compound & symmetry & case & functional & remark & result & measured \\
\hline
Ge₃C & P6₃mc, No. 186 & (11-20) surface plane, 3.7 Å thick film & DFT-PBE & - & ionization potential 4.18 eV & - \\
In₂AlAs₃ & I-4m2, No. 119 & - & PET-MAD-S 1.6 (machine-learned potential) & - & volume 26.4 A^3/atom & - \\
SnGe & Pmm2, No. 25 & - & DFT-PBEsol & - & DOS within ~0.2 eV of E_F 0.089 states/eV per atom & - \\
RuBr3 & P63/mcm & I substituting for Br, 1 in 18 & optB88-vdW & - & DOS within ~0.4 eV of E_F 0.616 states/eV per atom & - \\
K3RbH4 & Pm-3m & - & DFT-PBEsol & - & bulk modulus K 14 GPa & - \\
ZrWAlC & P-6m2, No. 187 & neutral missing Zr atom, 32-atom supercell & DFT-r2SCAN & - & DOS within ~0.4 eV of E_F 0.505 states/eV per atom & - \\
AlB2-type scandium diboride & - & - & DFT-PBE & - & a-axis lattice constant 3.144 angstrom; c 3.528 angstrom; volumetric mass density 3.660 g cm⁻³; nearest-neighbor distance averaged over all atoms 2.054 angstrom; mean Sc–neighbor distance (12 nearest neighbors) 2.531 angstrom & a = 3.146, c = 3.517 Å (AlB2 type), density 3.667 g/cm³ (X-ray density) \\
Ba₂ZrTiO₆ & P4mm, No. 99 & neutral missing Ti atom, 40-atom supercell & r2SCAN+D3(BJ)-ATM & - & total spin moment per cell 4 μB; largest atomic spin magnetic moment 0.847 μB & - \\
Al₂Cu & P-3m1, No. 164 & (10-10) surface plane, 7.4 Å thick film & DFT-r2SCAN & doubtful & DOS within ~0.2 eV of E_F 0.286 states/eV per atom & - \\
monoclinic Nb₆C₅ & - & (110) surface plane, 13.6 Å thick film & DFT-PBE & - & workfunction 3.34 eV & - \\
α-GeSe & Pnma & sheet, 1 layer & HSE06@PBE & - & ionization potential 4.75 eV & GeSe (orthorhombic layered, Pnma): ionisation energy 5.48 eV (XPS) \\
ScAlSe₃ & P3m1, No. 156 & two-dimensional crystal, 1 ML & DFT (LDA) & - & ΔH_f -1.23 eV per atom & - \\